Calculated properties

Lanthanum at the zirconium position (La$_{Zr}$) in Zr$_2$Si (space group I4/mcm, #140) (1 out of 16) was studied in r²SCAN, where its ΔE$_{sub}$ equals 1.8 eV.
The (110) surface plane of AlCuPtMn (space group F$\bar{4}$3m, #216) (4.2 Å slab) was studied in GGA-PBEsol (remark: doubtful), where its N(E) within ~0.2 eV of E$_F$ equals 0.585 states/eV per atom and its spin polarization around the Fermi energy equals -33.97 %.
The (101) surface plane of Co$_5$Si (space group P4/mmm, #123) (5.0 Å slab) was studied in GGA-PBEsol, where its magnetic moment equals 1.2 Bohr magnetons per atom.
A neutral platinum-on-niobium antisite (Pt$_{Nb}$) (site 2 of 6) in SnPtNb$_{14}$ (space group Cmmm, #65) (32-atom supercell) was studied in r²SCAN (remark: doubtful: the result may have an error that comes from the set-up or the analysis), where its average outward displacement of the defect's nearest neighbors equals 0.020 Å.
Within GGA-PBEsol, the (100) surface plane of Zn$_3$S$_2$Te (space group Imm2, #44) (9.9 Å slab) is found to have a γ$_{surf}$ of 0.4 J/m^2.
Bismuth at the antimony position (Bi$_{Sb}$) (site 1 of 2) in SnSc$_8$Sb$_5$ (space group I$\bar{4}$, #82) (1 out of 10) was studied in HSE, where its ΔE$_{sub}$ equals 0.6 eV.
Within HSE, Mo substituting for Sb in ZrSbSe (space group C2/m) (1 in 10) is found to have a ΔE$_{sub}$ of 3.3 eV.
Within HSEsol, WMoS2Se2 (space group C2/m) is found to have a calculated energy gap of 1.4 eV. In the lab, WMoS2Se2 (alloy, P63/mmc) shows an optical gap of 1.74 eV (nanostructure, UV-Vis absorbance).
Within GGA-PBEsol, the (010) surface plane of VTi$_2$WC$_4$ (space group C2/m, #12) (7.5 Å slab) is found to have an electron work function of 4.1 eV.
Within HSE, the (110) surface plane of Cr$_2$CoSe$_4$ (space group C2/m, #12) (10.2 Å slab) is found to have an electron work function of 5.5 eV.
The (001) surface plane of Pb$_2$HgBr$_4$ (space group C2/m, #12) (21.7 Å slab) was studied in GGA-PBEsol, where its electron affinity (EA) equals 4.7 eV.
Antimony at the silicon position (Sb$_{Si}$) in Ga$_5$Ba$_5$Si (space group P$\bar{6}$m2, #187) (1 out of 4) was studied in BEEF-vdW (remark: doubtful: it includes the strain energy of another functional's geometry), where its ΔE$_{sub}$ equals -2.0 eV.
The (11$\bar{2}$0) surface plane of ZnKSb (space group P6$_3$/mmc, #194) (4.5 Å slab) was studied in r²SCAN, where its γ$_{surf}$ equals 0.4 J/m^2.
Within GGA-PBEsol, InCu$_6$Y$_6$Ge$_2$ (space group C2/m, #12) is found to have an average volume per atom of 19 Å³/atom.
Within GGA-PBEsol, the (010) surface plane of SnPbS$_2$ (space group Pmmn, #59) (8.8 Å slab) is found to have a mean nearest-neighbour (NN) spacing of 2.766 Å, a separation of the film's two opposite outermost atomic planes of 5.705 Å and a minimum nearest-neighbour distance of 2.708 Å.
Within HSE, the (001) surface plane of Li$_2$O (space group P4$_2$/mnm, #136) (10.7 Å slab) is found to have an E$_{vac}$ − E$_{VBM}$ of 5.8 eV.
The (110) surface plane of SrBaTe$_2$ (space group P4/mmm, #123) (6.8 Å slab) was studied in HSE, where its mean nearest-neighbour (NN) spacing equals 3.354 Å, its separation of the film's two opposite outermost atomic planes equals 3.549 Å and its minimum nearest-neighbour distance equals 3.266 Å.
Within HSE06+D3(BJ), the neutral selenium self-interstitial (Se$_{i}$) in Ga$_8$Te$_3$SeS$_4$ (space group P1, #1) (32-atom supercell) is found to have a calculated widest gap in the density of states around E$_F$ of 1.407 eV and a calculated occupied-unoccupied gap of 1.407 eV.
The (001) surface plane of RhLaSi$_2$ (space group Cmcm, #63) (8.4 Å slab) was studied in HSE12s+SOC, where its calculated energy gap equals 0.0 eV. When bulk RhLaSi2 (oC16 (CeNiSi2 type), Cmcm) is measured, the band gap is 0 eV (a metal, no gap).
Within HSE03, the (010) surface plane of HfSc$_5$N$_6$ (space group C2/m, #12) (9.5 Å slab) is found to have a N(E) within ~0.2 eV of E$_F$ of 0.203 states/eV per atom.
Within LDA, PtCaGe (space group Imm2, #44) is found to have a N(E) within ~0.2 eV of E$_F$ of 0.373 states/eV per atom.
Within AM05, a neutral germanium-on-tin antisite (Ge$_{Sn}$) in PtSnGe (space group F$\bar{4}$3m, #216) (24-atom supercell) is found to have a N(E) within ~0.4 eV of E$_F$ of 0.385 states/eV per atom.
The (10$\bar{1}$0) surface plane of CoNb (space group P6$_3$/mmc, #194) (4.3 Å slab) was studied in r²SCAN (remark: doubtful), where its electron work function equals 4.2 eV.
Al$_2$Mg$_3$Co$_6$Si (space group Immm, #71) was studied in GGA-PBEsol, where its longitudinal wave velocity of the polycrystalline aggregate equals 7.064 km/s, its transverse acoustic velocity v$_T$ in polycrystalline form equals 4.191 km/s and its θ$_D$ from the mean sound velocity equals 607.5 K.
Gallium at the aluminum position (Ga$_{Al}$) in AlBa (space group R$\bar{3}$m, #166) (1 out of 14) was studied in HSE, where its ΔE$_{sub}$ equals -0.4 eV.
Within SOGGA, the (10-10) surface of Cu2SnBi (space group P-3m1) (3.7 Å film) (remark: doubtful: it includes the strain energy of another functional's geometry) is found to have a γ$_{surf}$ of 0.7 J/m^2.
The (100) surface plane of Ga$_2$In$_3$Sb$_5$ (space group I$\bar{4}$m2, #119) (4.5 Å slab) was studied in HSE, where its calculated energy gap equals 1.3 eV.
Gadolinium at the niobium position (Gd$_{Nb}$) in Nb$_3$S$_4$ (space group P6$_3$/m, #176) (1 out of 12) was studied in HSE, where its N(E) within ~0.4 eV of E$_F$ equals 0.205 states/eV per atom, its spin polarization around the Fermi energy equals 1.96 %, its total magnetic moment per cell equals 7.027 μB and its largest atomic spin magnetic moment equals 7.003 μB.
Within r²SCAN, Cu$_3$Ag$_2$Pd$_6$ (space group R$\bar{3}$m, #166) is found to have a unit-cell edge length a of 2.759 Å and a lattice parameter c of 72.41 Å.
The (110) surface plane of Co$_2$Mo$_2$W (space group I4mm, #107) (4.4 Å slab) was studied in r²SCAN, where its magnetic moment equals 0.3 Bohr magnetons per atom.
Within TM, K2HOCl (space group P21/m) (remark: doubtful) is found to have a m$_h$* (harmonic average over directions) of 3.538 m_0.
A (100) film of MoFePtNi (about 7 Å thick, with Ru for the outermost Fe) was studied in optPBE-vdW (remark: doubtful), where its electron work function equals 5.0 eV.